When TaWGe$_{2}$Si$_{2}$ (Cm, monoclinic) is calculated with DFT (PBEsol), the unit-cell parameter a is 8.768 Å, the cell length b is 3.281 Å, the c is 6.580 Å, the mass density is 10.71 g/cc, the average nearest-neighbor distance ⟨d$_{NN}$⟩ is 2.648 Å and the conventional-cell β is 111.9 deg.

We ran HSE06 hybrid DFT on Li$_{3}$Cu$_{5}$O$_{4}$ (C2, monoclinic) and found that its computed band gap is 2.78 eV.

When Au2PbP2 (Cmcm) is measured, the volume is 20.64 Å³/atom (diffraction). We ran PET-MAD-S 1.6 (machine-learned potential) on Au$_{2}$PbP$_{2}$ (Cmcm, orthorhombic) and found that its average volume per atom is 21.2 Å^3/atom.

When Sr2TiBiSe6 (P4/mmm) is calculated with DFT (PBE), the DOS near E$_{F}$ (about ±0.2 eV) is 0.475 states/eV per atom.

When ordered Ga$_{0.875}$Al$_{0.125}$Sb$_{0.375}$As$_{0.625}$ (Cm, monoclinic) is calculated with DFT (PBEsol), the mass density is 5.228 g/cc, the average nearest-neighbor distance ⟨d$_{NN}$⟩ is 2.487 Å, the unit-cell parameter a is 13.70 Å, the cell length b is 4.130 Å, the c is 14.31 Å and the conventional-cell β is 100.0 deg.

We ran HSE06@PBE on BaSrHf2O6 (P4/mmm) (+2% uniaxial strain along [001]) and found that its computed minimum direct energy gap is 5.646 eV.

We ran DFT (PBEsol) on CaZn$_{2}$AsBi (P3m1, trigonal) and found that its average volume per atom is 23.4 Å^3/atom.

When CsKWF$_{6}$ (P4$_{2}$/mmc, tetragonal) is calculated with PET-MAD-S 1.6 (machine-learned potential), the highest Γ-point phonon frequency of the simulation cell is 628.4 cm⁻¹ and the energy per atom referenced to the F-43m atomic arrangement is -10.87 meV atom⁻¹.

We ran SCAN on RuRhNiAl$_{3}$ (P4mm, tetragonal) (remark: doubtful: it includes the strain energy of another functional's geometry) and found that its ΔE$_{f}$ is -0.99 eV/atom.

When HfMoS$_{3}$Te (P3m1, trigonal) is calculated with PBE+D3(BJ), the ΔE$_{f}$ is -0.93 eV/atom.

We ran PBE+D3(BJ) on wurtzite ZnO (P63mc) and found that its minimum optical phonon frequency ω$_{min}$ at the Γ point (imaginary modes negative) is 78.88 cm⁻¹.

As measured, Mg0.5Zn0.5O (alloy, P63mc) has a band gap of 4.5 eV (film). When ordered Mg$_{0.5}$Zn$_{0.5}$O (P3m1, trigonal) is calculated with GW (G₀W₀@PBE), the computed minimum direct energy gap is 3.565 eV.

We ran LAK on CaY$_{2}$CrO$_{6}$ (R-3, rhombohedral) and found that its DOS near E$_{F}$ (about ±0.2 eV) is 0.521 states/eV per atom, its DOS spin polarization near E$_{F}$ is 100 % and its maximum local spin moment is 2.160 μB.

We ran GFN1-xTB (tight binding) on ordered Sn$_{0.5}$Ge$_{0.5}$ (P6$_{3}$mc, hexagonal) (-1.6% uniaxial strain parallel to [11-20]) and found that its E$_{strain}$ is 1.567 meV atom⁻¹ and its σ$_{uniaxial}$ (tensile > 0) is -1.103 GPa.

We ran DFT (PBE) on Rb8GaNbO8 (P-1) (on the lattice of K8GaNbO8) and found that its computed band gap is 0.00 eV.

When Nb$_{4}$P$_{2}$O (P-6m2, hexagonal) (pressurized to 4 GPa) is calculated with rSCAN, the DOS near E$_{F}$ (about ±0.2 eV) is 0.438 states/eV per atom.

When Nb$_{3}$CrN$_{4}$ (Imm2, orthorhombic) is calculated with DFT (PBEsol), the longest Nb–X distance (X = first-shell neighbor) is 2.243 Å.

When Bi$_{2}$FeAlO$_{6}$ (R3, rhombohedral) ((0001) biaxial strain, ε = +1%) is calculated with r2SCAN meta-GGA (remark: not the ground state; doubtful: two programs disagree under PBEsol), the average electron effective mass is 2.63 mₑ.

When spinel cobalt rhodite ((001) biaxial strain, ε = +1%) is calculated with r2SCAN meta-GGA, the net spin moment is 0.00 μ_B/atom.

We ran AM05 on GaAl2BN4 (Aem2) (remark: doubtful: it includes the strain energy of another functional's geometry) and found that its energy per atom referenced to the I-4 atomic arrangement is 0.862 meV atom⁻¹.

We ran PBE+D3(BJ) on 2H-SnS2 (P-3m1) (-2.4% uniaxial strain along [1-100]) and found that its E$_{strain}$ is 4.785 meV atom⁻¹ and its σ$_{uniaxial}$ (tensile > 0) is -2.845 GPa.

When Ti3Co3GeSi2 (P-62m) (+2% uniaxial strain along [1-100]) is calculated with DFT (PBE), the net spin moment is 0.05 μ_B/atom.

We ran DFT (PBE) on Ba$_{3}$NBi (P6$_{3}$/mmc, hexagonal) and found that its average volume per atom is 35.5 Å^3/atom.

We ran DFT (PBEsol) on Re2AgIn (P4/mmm) and found that its average volume per atom is 16.2 Å^3/atom.

We ran DFT (PBE) on Dy2Fe11Co6C3 (R-3m) and found that its ΔE$_{f}$ is -0.09 eV/atom.

When Ga$_{5}$AlAs$_{6}$ (Cm, monoclinic) is calculated with DFT (PBEsol), the minimum optical phonon frequency ω$_{min}$ at the Γ point (imaginary modes negative) is 53.57 cm⁻¹.

When Co (Fm-3m) is measured, the saturation moment per atom is 1.7 μB (fcc, approximate value). We ran DFT (PBE) on beta-cobalt and found that its net spin moment is 1.61 μ_B/atom.

We ran PET-OMat-S (machine-learned potential) on MnCoPdNi (Pmmm) (-1% biaxial strain in the (100) plane) and found that its average volume per atom is 12.4 Å^3/atom.

We ran PBE+D3 on an isolated sheet of BiSbSe$_{3}$ and found that its EA is 4.88 eV.

We ran DFT (PBE) on Pt3Ni4 (C2/m) (spins ferromagnetic) and found that its ΔE$_{f}$ is -0.03 eV/atom.

As measured, AlN (P63mc) has a shear modulus of 131 GPa (ceramic, average over several tests, plate impact tests), a Young's modulus of 350 GPa (hexagonal, ceramic), a C11 of 410 GPa, a C12 of 140 GPa (hexagonal, single crystal, extracted by fitting measured SAW data, surface acoustic wave velocities), a C13 of 100 GPa and a C33 of 389 GPa. When wurtzite AlN (P63mc) is calculated with PET-OMAD-S (machine-learned potential), the G$_{Hill}$ is 117.0 GPa, the VRH Young's modulus is 292.1 GPa, the c$_{11}$ is 370.1 GPa, the c$_{12}$ is 130.8 GPa, the c$_{13}$ is 93.81 GPa and the c$_{33}$ is 362.0 GPa.

When NiAlF5 (C2/m) is calculated with DFT (PBEsol), the shortest Al nearest-neighbour distance is 1.750 Å and the longest Al–X distance (X = first-shell neighbor) is 1.846 Å.